{"compound": "monoclinic HfTi₃C₂", "space_group": "#6", "method": "WC", "computed band gap [eV]": 0.00}
{"compound": "InAg3", "space_group": "Pmmm", "method": "HISS", "computed band gap [eV]": 0.00}
{"compound": "Zr2BiSb", "space_group": "R3m", "system": "-2.25% uniaxial strain along [0001]", "method": "r²SCAN+SOC", "computed band gap [eV]": 0.00}
{"compound": "monoclinic BaAs₂", "space_group": "#11", "method": "AM05", "computed band gap [eV]": 0.00}
{"compound": "trigonal PtSi₄C₄Sn", "space_group": "#156", "method": "HSE12s+SOC", "computed band gap [eV]": 0.00}
{"compound": "rhombohedral SnHfO₃", "space_group": "#160", "method": "DD-r²SCANH", "computed band gap [eV]": 4.35}
{"compound": "monoclinic Ga₃AlPN₃", "space_group": "#6", "system": "ε_[100] = +0.8%, uniaxial", "method": "HSE06", "computed band gap [eV]": 0.69}
{"compound": "monoclinic CsBr₂", "space_group": "#12", "method": "DD-r²SCANH", "computed band gap [eV]": 3.98}
{"compound": "TiSnTe4", "space_group": "P3m1", "method": "HSE12+SOC", "computed band gap [eV]": 0.00}
{"compound": "orthorhombic TiRu₃RhAl₃", "space_group": "#38", "method": "HSE06", "computed band gap [eV]": 0.00}
{"compound": "Ag2HgSnS4", "space_group": "I-42m", "system": "-0.5% uniaxial strain along [001]", "lab value": "unstrained Ag2HgSnS4 (wurtzite-stannite, Pmn21): band gap = 1.32 eV", "method": "r2SCAN", "computed band gap [eV]": 0.30}
{"compound": "hexagonal LaIrCu", "space_group": "#187", "method": "GAM", "remark": "doubtful: it relaxed to a cell whose proportions differ from the given one's by over 8%", "computed band gap [eV]": 0.00}
{"compound": "monoclinic ZrSe₃", "space_group": "#11", "system": "+2% strain along the [010] axis, no transverse cell relaxation", "lab value": "unstrained ZrSe3 (P21/m): band gap = 1.1 eV (single crystal, 295 K, optical absorption)", "method": "HSE06+D3(BJ)", "computed band gap [eV]": 0.88}
{"compound": "beta-BaZrF₆", "system": "+3% (001) biaxial strain, out-of-plane dimension fixed", "method": "PBEsol", "computed band gap [eV]": 6.46}
{"compound": "tetragonal Ga₂AlP₂As", "space_group": "#119", "system": "pressurized to 4 GPa", "method": "B3PW91", "computed band gap [eV]": 2.50}
{"compound": "hexagonal Rb₂AgAuSe₂", "space_group": "#187", "system": "cell parameters taken from Rb₂AgAuTe₂", "method": "AM05", "computed band gap [eV]": 0.00}
{"compound": "zinc-blende MgTe", "lab value": "band gap = 3.5 eV (quoted in the Experimental column of Table 1)", "method": "DD-RSH-CAM", "computed band gap [eV]": 3.75}
{"compound": "orthorhombic TiAl₂", "space_group": "#65", "system": "under biaxial strain of -2% in the (100) plane", "method": "HSE03", "computed band gap [eV]": 0.00}
{"compound": "tetragonal Y₂RuSi₂", "space_group": "#127", "method": "AM05", "computed band gap [eV]": 0.00}
{"compound": "monoclinic Ge₈SnSi", "space_group": "#8", "method": "HISS", "computed band gap [eV]": 0.78}
{"compound": "orthorhombic In₂Ga₄PAs₅", "space_group": "#25", "method": "HSE06", "computed band gap [eV]": 1.01}
{"compound": "wurtzite ZnTe", "space_group": "#186", "system": "+3% (11-20) biaxial strain, out-of-plane dimension fixed", "lab value": "ZnTe (P63mc): band gap = 2.3 eV (nanostructure, micro-photoluminescence of single nanowires at room temperature)", "method": "HSE06", "computed band gap [eV]": 1.77}
{"compound": "stannite Cu2HgSiTe4", "space_group": "I-42m", "system": "+1.6% uniaxial strain along [100]", "method": "GW (G₀W₀@r²SCAN)", "computed band gap [eV]": 0.45}
{"compound": "trigonal CsHf₂N₃", "space_group": "#164", "method": "PBE0-1/3", "computed band gap [eV]": 3.34}
{"compound": "CsZnP", "space_group": "P-6m2", "method": "MS1", "computed band gap [eV]": 1.22}
{"compound": "cubic KBaHgAs", "space_group": "#216", "method": "r²SCAN+D3(BJ)", "computed band gap [eV]": 0.91}
{"compound": "tetragonal NOBrF₄", "space_group": "#108", "system": "pressurized to 3 GPa", "method": "HSE06+D3", "computed band gap [eV]": 3.28}
{"compound": "FeGe2", "space_group": "I4/mcm", "system": "+1.6% biaxial strain in the (110) plane", "lab value": "unstrained FeGe2 (I4/mcm): band gap = 0 eV (metallic, no gap)", "method": "HSEsol", "computed band gap [eV]": 0.00}
{"compound": "trigonal LaScNi₂Sn₂", "space_group": "#164", "system": "pressurized to 2 GPa", "method": "HISS", "computed band gap [eV]": 0.00}
{"compound": "monoclinic InAl₇N₅P₃", "space_group": "#6", "method": "HSEsol", "computed band gap [eV]": 0.94}
{"compound": "tetragonal CuHg₂InSe₄", "space_group": "#121", "system": "cell parameters taken from CuHg₂GaSe₄", "method": "HSE06", "computed band gap [eV]": 0.41}
{"compound": "orthorhombic Ca₂Y₂AgAuTe₆", "space_group": "#38", "system": "under biaxial strain of -2% in the (001) plane", "method": "r2SCAN", "computed band gap [eV]": 0.85}